At the r2SCAN+U level, orthorhombic CoYO₃ (Pnma) shows a compression modulus of 219 GPa. According to r2SCAN+rVV10, orthorhombic GaZnSbTe (Pmn2₁) has a compression modulus of 53 GPa. At the r2SCAN+U level, monoclinic SnMn₇Ba₁₆O₃₂ (C2/m) shows a compression modulus of 106 GPa. According to GGA-PBEsol, tetragonal Bi₂AlTi₄ (I4/mcm) has a compression modulus of 89 GPa. At the GGA-PBEsol level, tetragonal Sc₄BiTe₃ (I4/mmm) shows a compression modulus of 69 GPa. At the r²SCAN level, huntite-type YAl₃B₄O₁₂ shows a compression modulus of 205 GPa. In experiments on CoAs (Pnma), the bulk modulus is 123 GPa (MnP-type orthorhombic, high-pressure diffraction). According to GGA-PBEsol, MnP-type CoAs has a compression modulus of 180 GPa. According to r2SCAN+rVV10, monoclinic Ru₃Sr₂O₁₀ (C2/m) has a compression modulus of 74 GPa. According to r2SCAN+D4, triclinic BiN₉ (P1̄) has a compression modulus of 22 GPa. According to r²SCAN, tetragonal Zn₉Cu₂Sr (I4₁/amd) has a compression modulus of 86 GPa. At the r2SCAN+rVV10 level, cubic HgPdPr₄ (F4̄3m) shows a compression modulus of 54 GPa. At the r²SCAN level, monoclinic Co₂Fe₁₅Sm₂ (Cm) shows a compression modulus of 136 GPa. According to r²SCAN, monoclinic SnPtSb (P2/m) has a compression modulus of 102 GPa. At the r2SCAN+U+rVV10 level, MgCoO2 (P4/mmm) shows a compression modulus of 184 GPa. At the r²SCAN level, monoclinic Ti₂Tl₂O₅ (C2/m) shows a compression modulus of 72 GPa. At the r²SCAN level, trigonal Ti₁₀GeSb₆ (P3̄1m) shows a compression modulus of 123 GPa.